DFT results

DFT (PBEsol) run on AlSc4N5 (Immm), +4.5% biaxial strain parallel to (001) finished: elastic strain energy = 61.30 meV per atom, half-trace of the in-plane stress tensor (compression negative) = 19.30 GPa
PBE0@PBE run on lanthanum aluminate (I4/mcm), +3% biaxial strain parallel to (001) finished: calculated minimum vertical band gap = 6.285 eV; vs experiment: unstrained LaAlO3 (R-3c): band gap = 5.6 eV (single crystal, optical measurement)
MACE-MPA-0+D3(BJ) (machine-learned potential) run on Sn3ZnO4 (P4mm) finished: frequency of the lowest Γ-point optical mode (negative values denote imaginary frequencies) = 19.21 cm⁻¹
DFT (PBEsol) run on LiBiSn2O6 (R3), at 6 GPa finished: hole effective mass (harmonic mean over directions) = 1.570 m0
DFT (PBEsol) run on WReS4 (P-6m2), at 4.5 GPa finished: calculated energy gap = 0.00 eV
DFT (r2SCAN) run on Hf2Sr2O5Te (I422), under an applied pressure of 6 GPa finished: volume change = -4.753 %
DFT (PBE) run on Hg2SrSi2 (Imm2), -1.2% biaxial strain parallel to (001) finished: volume per atom = 23.5 Å3/atom
DFT (PBE) run on NiCoFe2 (P2/m), -2.4% biaxial strain parallel to (100), zero out-of-plane strain finished: mean NN distance = 2.387 Å, shortest center-to-vertex distance in the Co coordination polyhedron = 2.380 Å, longest Co–neighbour distance in the first coordination sphere = 2.451 Å
MACE-MPA-0 (machine-learned potential) run on FeSiAs (F-43m) finished: polycrystalline shear modulus in the Voigt-Reuss-Hill approximation = 8.66 GPa, Hill Young's modulus EH = 25.31 GPa, stiffness matrix element C11 = 129.7 GPa, stiffness matrix element C12 = 100.1 GPa, stiffness matrix element C44 = 5.95 GPa, Voigt-Reuss-Hill Poisson ratio ν_VRH = 0.462
hybrid DFT (HSE06) run on bismuth scandate (Pnma) finished: calculated energy gap = 3.96 eV
DFT (PBEsol) run on Ga3In2P5 (C2) finished: volume per atom = 22.1 Å3/atom
DFT (LDA) run on TaW2Nb (P2/m), -2.4% biaxial strain parallel to (001) finished: N(E) within ~0.2 eV of EF = 0.637 states/eV per atom, average Fermi velocity = 6.230 10⁵ m/s